Calculated properties

Compound  Space group  System  Functional  Remark  Result  observed
Ca4ZnSe5  R-3m  -  r2SCAN meta-GGA  -  heat of formation -1.9 eV/atom  -
Cu2MnGeS4  I-42m, tetragonal  -1% equibiaxial strain in (001)  r2SCAN meta-GGA  -  strong-absorption onset (α = 10 μm⁻¹) 2.016 eV; power reflection coefficient at 589 nm 29.59 %; optical constant n at 589 nm 3.285; extinction coefficient κ (λ = 589 nm) 0.548; optical constant n at 193 nm 2.232; extinction coefficient κ (λ = 193 nm) 1.577  -
FeNb2TeS5  Cm  -  r2SCAN+rVV10  doubtful  spin polarization around the Fermi energy -29.62 %  -
Mg2Y3  P4/mmm, tetragonal  under an applied pressure of 4.5 GPa  DFT (PBEsol)  -  atomic volume 25 Å³ per atom  -
Sc4AsSb2Bi  P2/m, monoclinic  under an applied pressure of 1.5 GPa  r2SCAN meta-GGA  -  a-axis length 7.076 angstrom; b lattice parameter 4.078 angstrom; c lattice constant 7.105 angstrom; calculated density 6.071 g/cm3; nearest-neighbor distance averaged over all atoms 2.849 angstrom; shortest As–X distance (X in the first shell) 2.802 angstrom  -
HfPd8  I4/mmm, tetragonal  +2% [001] uniaxial strain  GFN1-xTB (tight binding)  -  atomic volume 17 Å³ per atom  -
hexagonal hafnium diboride  -  +1% [1-100] uniaxial strain  r2SCAN-L  -  atomic volume 10 Å³ per atom  unstrained HfB2 (P6/mmm): volume 9.90 Å³/atom (diffraction)
MgZnC2N4  R-3m, rhombohedral  -  DFT (PBEsol)  -  harmonic average of the effective mass of holes over crystal directions 1.278 mₑ; G_H 28.20 GPa; Hill-averaged Young's modulus 78.11 GPa; elastic modulus C11 151.5 GPa; elastic modulus C12 59.60 GPa  -